At the HSEsol level, C16H14IN3S2 (P1, #1) shows a calculated direct gap Eg,dir of 3.781 eV.

According to HSE06, SSe2Te3Zn6 (Amm2, #38) has an energy relative to the Pmm2 ordering of 0.513 meV/atom.

According to PBEsol, the rubidium potassium silver arsenide RbKAgAs (P2_1/m, #11) has an effective mass of electrons of 0.28 m₀.

At the optB88-vdW level, SrAg2Si2 (I4/mmm) (-1% biaxial strain in the (001) plane) shows a near-Fermi-level density of states (DOS, window half-width ≈ 0.2 eV) of 0.287 states/eV per atom, an E_strain of 1.486 meV/atom and an average in-plane stress (tensile positive) of -1.140 GPa.

According to PBEsol, gamma-NOTa (-1.6% biaxial strain parallel to (100)) has a volume of 13.2 Å^3/atom. As measured, unstrained NOTa (C2/m) has a volume of 13.51 Å³/atom (diffraction).

At the r2SCAN level, the niobium molybdenum fluoride NbMoF6 (P4/mmm, #123) shows a volume of 17.4 Å^3/atom.

At the PBEsol level, Ba2FLiO2 (R-3m, #166) shows a C13 of 36.45 GPa, a C33 of 64.09 GPa, a C44 of 10.23 GPa, a Poisson's ratio (Voigt–Reuss–Hill average) of 0.370, a longitudinal wave velocity of the polycrystalline aggregate of 3.997 km s⁻¹ and a polycrystalline shear wave velocity of 1.815 km s⁻¹.

At the rev-vdW-DF2 level, CPb2Sn (Ama2, #40) shows a near-Fermi-level density of states (DOS, window half-width ≈ 0.2 eV) of 0.330 states/eV per atom.

At the LDA level, SrMnAl6 intermetallic (P4/mmm, #123) shows a net spin moment of 0.28 μ_B/atom.

At the r2SCAN level, AgNi8In3 intermetallic (R3m, #160) (at 10 gigapascals) shows a volume of 12.6 Å^3/atom.

At the SevenNet-0 (machine-learned potential) level, hematophanite (ClFe3O8Pb4) (at 3 gigapascals) shows a volume of 14.9 Å^3/atom. In the lab, ClFe3O8Pb4 (P4mm) at ambient pressure shows a volume of 14.70 Å³/atom (diffraction).

At the HSE06 level, CsCl-type InPd (+3.6% biaxial strain parallel to (110)) shows a near-Fermi-level density of states (DOS, window half-width ≈ 0.2 eV) of 0.264 states/eV per atom.

At the PBEsol level, V5W3Pd4 (Imm2) (remark: without LO-TO splitting) shows a top zone-centre optical mode of 300 cm⁻¹.

According to PBEsol, Zr6CuSn intermetallic (Pm-3, #200) has a Poisson's ratio (Voigt–Reuss–Hill average) of 0.279, a longitudinal wave velocity of the polycrystalline aggregate of 5.041 km s⁻¹, a polycrystalline shear wave velocity of 2.792 km s⁻¹ and a θD^el of 338.6 K.

At the WC level, β-cobalt (-2% [001] uniaxial strain) shows a near-Fermi-level density of states (DOS, window half-width ≈ 0.2 eV) of 1.138 states/eV per atom, a mean Fermi speed of 3.749 10⁵ m/s, a degree of spin polarisation around EF of -73.41 % and a maximum local spin moment of 1.680 μB. As measured, Co (cubic close-packed (fcc), nanocrystalline, Fm-3m) has an ordered moment of 1.8 μB (film, 21.6 nm, for Co, 300 K, SQUID magnetometry).

According to HSE06, Ta2IrNi8 intermetallic (C2/m, #12) (+0.75% biaxial strain parallel to (001)) has a calculated band gap of 0.00 eV.

At the HSE12s level, CdHgMgTe4Zn (Pmm2, #25) (uniaxial strain ∥ [010]: +2%, transverse dimensions constant) shows a calculated direct gap Eg,dir of 1.443 eV.

At the GW (G0W0 from HSE06) level, LiAs3O8 (C2/m) (+3% biaxial strain in the (001) plane) shows a calculated band gap of 4.11 eV.

According to PBEsol, Ag5Sn2 intermetallic (P-1, #2) (+1.6% biaxial strain parallel to (010)) has a near-Fermi-level density of states (DOS, window half-width ≈ 0.2 eV) of 0.319 states/eV per atom, an E_strain of 2.718 meV/atom and an average in-plane stress (tensile positive) of 1.465 GPa.

At the SCAN+rVV10 level, IrCoZnGa (F-43m) shows an enthalpy of formation of -0.27 eV per atom.

At the LDA level, NbS2 (P-6m2) (at 2 GPa) shows a near-Fermi-level density of states (DOS, window half-width ≈ 0.2 eV) of 0.904 states/eV per atom and a mean Fermi speed of 2.539 10⁵ m/s.

According to HSE06, the lithium niobium oxide LiNb13O33 (C2/m, #12) ([100]–[010] shear strain: +1.5%) (remark: doubtful: the cells may differ in a second way, such as a distortion that only some of them made, so their differences needn't come from the stated change) has a calculated band gap of 3.33 eV.

At the mBEEF level, BaFeLaO6Ru (P-42_1m, #113) shows a calculated band gap of 0.00 eV.

According to vdW-DF3-opt1, AuCu2Li intermetallic (I-4m2, #119) (+2.4% biaxial strain parallel to (110)) has a volume of 13.4 Å^3/atom.

According to PBEsol, the rubidium nickel fluoride Rb2NiF5 (P4/mmm, #123) (magnetic moments reversed on every other (110) plane) has a near-Fermi-level density of states (DOS, window half-width ≈ 0.4 eV) of 0.255 states/eV per atom, a maximum local spin moment of 0.204 μB and a relative energy E_rel (FM-initialized state taken as zero) of -3.35 meV per Ni atom.

According to r²SCAN+rVV10, BiGe2Sc3Te8 (Pm, #6) (+0.5% [010] uniaxial strain) has a volume of 30.5 Å^3/atom.

According to r2SCAN, the lead zirconium tin oxide Pb2ZrSnO6 (Pmm2, #25) (-1% biaxial strain parallel to (001)) has a calculated band gap of 3.22 eV.

At the PBEsol+DMFT level, the manganese oxide Mn8O (Fm-3m, #225) shows a calculated band gap of 0.00 eV.

At the M05 level, As5BGa2In2 (Cm, #8) shows a calculated direct gap Eg,dir of 1.594 eV.

At the PBEsol level, GaAl5As6 (Pmm2) (+2.4% biaxial strain in the (001) plane, other dimensions held) shows a calculated band gap of 1.16 eV.

According to HSE06, CoPtAl2 (P21) (+0.75% uniaxial strain along [100]) has a calculated band gap of 0.00 eV.

At the TM level, AsCo2MgP (Fmm2, #42) (Fmm2-ordered) (remark: doubtful: it includes the strain energy of another functional's geometry) shows an energy relative to the I4mm ordering of -7.719 meV/atom.